DFT results

Cu2Ni3Y (space group P6/mmm) (+0.75% biaxial strain in the (0001) plane) was studied in DFT (r2SCAN) (remark: without LO-TO splitting), where its highest optical phonon frequency at Γ equals 312 1/cm.

Within vdW-DF3-opt2, BaCaMgTe3 (space group Cmcm) (+1.5% biaxial strain in the (100) plane) is found to have a V/N of 34.4 Å3/atom.

L12 Pd3V (+0.75% uniaxial strain along [111]) was studied in HISS (remark: not the ground state), where its theoretical band gap equals 0.00 eV.

In the lab, unstrained KNbO3 (Amm2) shows an electronic permittivity of 4.69 and a refractive index of 2.2 (single crystal, at 633 nm). rhombohedral potassium niobate (-2% biaxial strain in the (11-20) plane) was studied in DFT (r2SCAN), where its lowest q = 0 optical phonon frequency ν_opt (minus sign if imaginary) equals 54.79 1/cm, its one-third of the trace of the high-frequency dielectric tensor equals 5.070 and its static refractive index n(0) averaged over directions equals 2.252.

Measurements on MnSe2 (P-3m1) find a saturation moment per atom of 1.3 μB (monolayer, film, approximate, MBE-grown on GaSe-seeded GaAs). Within hybrid DFT (HSE06), 1T-manganese diselenide (space group P-3m1) is found to have a total magnetic moment per atom of 1.00 μ_B/atom.

BeLiP (space group P6_3/mmc) was studied in DD-RSH-CAM, where its theoretical band gap equals 2.19 eV.

Within hybrid DFT (HSE06), MnPd7 (space group Fm-3m) (on the lattice of MnFe7) is found to have a theoretical band gap of 0.00 eV.

Within hybrid DFT (HSE06), BiCa2K2Sb (space group P4mm) is found to have a theoretical lowest direct bandgap of 1.851 eV, a Hill-averaged shear modulus GH of 9.73 GPa, a Young's modulus (Voigt–Reuss–Hill average) of 24.87 GPa, an elastic tensor component C11 of 38.56 GPa, an elastic tensor component C12 of 3.41 GPa and an elastic tensor component C13 of 13.36 GPa.

Al2PAs (space group P-4m2) (-2% biaxial strain in the (110) plane) was studied in PET-MAD-S 1.6+D3(BJ) (machine-learned potential), where its E_strain equals 6.364 meV atom⁻¹ and its half-trace of the in-plane stress tensor (compression negative) equals -2.464 GPa.

Mg2Pb2SSeTe2 (space group Amm2) was studied in DFT (r2SCAN), where its lowest q = 0 optical phonon frequency ν_opt (minus sign if imaginary) equals -43.38 1/cm.

S4Sn5Te (space group R-3m) was studied in PET-OMat-S (machine-learned potential), where its lowest q = 0 optical phonon frequency ν_opt (minus sign if imaginary) equals -52.87 1/cm.

Within DFT-PBEsol, Ga8N5P3 (space group P3m1) is found to have an incompressibility of 125 GPa.

Within DFT-PBEsol, CsMgN3O6 (space group R3) is found to have a Hill-averaged shear modulus GH of 15.69 GPa, a Young's modulus (Voigt–Reuss–Hill average) of 40.27 GPa, an elastic tensor component C11 of 50.84 GPa, an elastic tensor component C12 of 19.40 GPa and an elastic tensor component C13 of 19.07 GPa.

Within DFT-PBEsol, In3MgO (space group Pm-3m) (on the lattice of MgY3O) is found to have a lowest q = 0 optical phonon frequency ν_opt (minus sign if imaginary) of -102.4 1/cm.

Within hybrid DFT (HSE06), foordite tin niobate (-3.6% uniaxial strain along [100], other dimensions held) is found to have a theoretical lowest direct bandgap of 2.467 eV.

Within DFT-PBEsol, GeSi3Ti4 (space group Cm) is found to have a theoretical band gap of 0.00 eV.

TaTi2W5 (space group C2/m) (+4.5% biaxial strain in the (001) plane) was studied in DFT-PBEsol, where its V/N equals 16.5 Å3/atom.

Cu2In (space group Cmcm) (+1.5% biaxial strain in the (001) plane, other dimensions held) was studied in hybrid DFT (HSE06), where its density of states within about 0.2 eV of the Fermi energy equals 0.230 states/eV per atom, its E_strain equals 3.412 meV atom⁻¹ and its half-trace of the in-plane stress tensor (compression negative) equals 2.234 GPa.

HfS4Sr2 (space group Pbam) (+1% uniaxial strain along [010], other dimensions held) was studied in DFT-PBEsol, where its E_strain equals 0.544 meV atom⁻¹ and its uniaxial normal stress (compression negative) equals 0.716 GPa.

SeTe2Zn3 (space group Pmm2) was studied in PET-MAD-S 1.6 (machine-learned potential), where its incompressibility equals 50 GPa.

Cs2SnP2 (space group Ibam) was studied in DD-r2SCANH+SOC, where its theoretical band gap equals 2.62 eV.

YAuCuIn (space group Imm2) was studied in SOGGA, where its density of states within about 0.4 eV of the Fermi energy equals 0.373 states/eV per atom.

Within DFT-PBEsol, BrH2I3Tl2 (space group Fmm2) (+1% biaxial strain in the (001) plane) is found to have a V/N of 31.0 Å3/atom.

Ag5FH4 (space group R-3m) was studied in DFT-PBEsol, where its heat of formation equals 0.00 eV atom⁻¹.

Experimentally, NbNi3 (Pmmn) has a volume of 12.32 Å³/atom (diffraction). NbNi3 (space group Pm-3m) was studied in DFT (r2SCAN), where its V/N equals 12.2 Å3/atom.

Within hybrid DFT (HSE06), CoGaPtTi (space group I-4m2) (at 4 GPa) is found to have a theoretical band gap of 0.00 eV.

Within MS-PBEl, Cr2NbSi (space group Ama2) (remark: doubtful: it includes the strain energy of another functional's geometry) is found to have a heat of formation of -0.14 eV atom⁻¹.

Zr2BiSb (space group R3m) (-2.25% uniaxial strain along [0001]) was studied in DFT (r2SCAN), where its avg. transverse strain εT equals 0.981 %.

Al2PtRu3Ti2 (space group P4/mmm) was studied in DFT (LDA), where its density of states within about 0.2 eV of the Fermi energy equals 0.274 states/eV per atom.

Al3AsGaSb3 (space group Amm2) (at 4 GPa) was studied in PBE0, where its V/N equals 26.0 Å3/atom.

GaLiSTe (space group Cc) was studied in hybrid DFT (HSE06), where its mean separation ⟨d⟩ between sulfur and its 4 closest neighbors equals 2.380 angstrom.

Within PBEsol+DMFT, CoFeGeV (space group F-43m) is found to have a maximum long-time d-shell magnetic moment in the paramagnetic phase of 0.724 Bohr magnetons, a largest instantaneous d-shell moment m_inst of 1.807 Bohr magnetons and a quasiparticle mass renormalization of 2.190.